Calculated properties

[HSEsol] HfTiSe4 [P2/m], +2% (100) biaxial strain, out-of-plane dimension fixed: theoretical VBM–CBM gap = 0.6 eV
[HSE06] Cs2LaAgI6 [P-3m1]: V/N = 47 Å³/atom
[PET-MAD-S 1.6 (machine-learned potential)] Zn2Sn [Fm-3m]: formation energy from the elements = 0.2 eV per atom
[rev-vdW-DF2] BaZn2Sn [R-3m]: formation energy from the elements = -0.3 eV per atom
[PBEsol] K2GaF5 [P4/mmm] (remark: without LO-TO splitting): highest-frequency Γ mode without LO–TO splitting = 520 1/cm
[r²SCAN+rVV10] WF3 [C2/m], +0.8% isotropic strain within the (001) plane: E_strain = 1.696 meV per atom, mean biaxial stress (tension positive) = 2.873 GPa
[PBEsol] YCuSnSe2S [Cc]: density = 5.723 g/cm^3, average nearest-neighbor distance ⟨dNN⟩ = 2.485 Å, unit-cell parameter a = 3.947 Å, length of lattice vector b = 13.03 Å, cell parameter along the c axis = 10.40 Å, angle between the a and c axes of the conventional cell = 90.00 degrees
[MS2] YCd2 [P6/mmm]: DOS near EF (about ±0.2 eV) = 0.677 states/eV per atom, avg. Fermi velocity vF = 5.457 10⁵ m/s
[PBEsol] Ba2SrCaTe4 [P2/m]: static εr = 13
[PBEsol] BaAgSi2P3 [P21/m] (remark: without LO-TO splitting): highest-frequency Γ mode without LO–TO splitting = 495 1/cm
[r2SCAN] MnP-type ZrTe: DOS near EF (about ±0.2 eV) = 0.391 states/eV per atom
[PET-OMAD-S (machine-learned potential)] Ca2Zn4AlGa3 [C222]: formation energy from the elements = -0.3 eV per atom
[r2SCAN] Mg2In [Immm]: formation energy from the elements = -0.1 eV per atom
[PET-OMAD-S (machine-learned potential)] Sr2Zn2Sb2O [P6_3/mmc]: lowest zone-center optical phonon frequency (negative if imaginary) = 39.22 1/cm, mean κ_lat (T = 300 K) = 2.623 W/mK, in-plane (⊥ c) lattice thermal conductivity at 300 K = 2.640 W/mK, lattice thermal conductivity in the c direction at 300 K = 2.589 W/mK, average lattice thermal conductivity of the isotopically pure crystal at 300 K = 2.641 W/mK
[r2SCAN] Li3Ti3Ir3SnSi2 [Imm2] (remark: without LO-TO splitting): highest-frequency Γ mode without LO–TO splitting = 488 1/cm
[r2SCAN] ZrNbFe2 [P4/mmm] (remark: without LO-TO splitting): highest-frequency Γ mode without LO–TO splitting = 233 1/cm
[GW (G₀W₀@PBE)] CsTiO6Cl [P312]: theoretical minimum direct energy gap = 3.396 eV
[PBEsol] SnHfO3 [R3m]: Debye temperature from elastic wave velocities = 364.5 K
[PBEsol] MgHgTe2 [P3m1] (remark: without LO-TO splitting): highest-frequency Γ mode without LO–TO splitting = 242 1/cm
[TM] GaAl4P5 [I-4], +0.5% isotropic strain within the (110) plane: theoretical minimum direct energy gap = 1.970 eV
[PBEsol] Zr2AlN [R-3m], at the lattice parameters of Ti2AlN: resistivity ρ at 300 K = 21 μΩ-cm
[MS0] CsHBrI [Pm] (remark: doubtful: it relaxed to a cell whose proportions differ from the given one's by over 8%): V/N = 46 Å³/atom
[r2SCAN] zinc-blende MgTe, uniaxial strain ε = +2.4% along [001]: lowest zone-center optical phonon frequency (negative if imaginary) = 235.4 1/cm, mean κ_lat (T = 300 K) = 19.81 W/mK, in-plane (⊥ c) lattice thermal conductivity at 300 K = 19.45 W/mK, lattice thermal conductivity in the c direction at 300 K = 20.52 W/mK, average lattice thermal conductivity of the isotopically pure crystal at 300 K = 21.09 W/mK
[PBEsol] La2O2Se [I4/mmm], +1% isotropic strain within the (001) plane: V/N = 20 Å³/atom; vs lab value: unstrained La2O2Se (P-3m1): volume 20.44 Å³/atom (diffraction)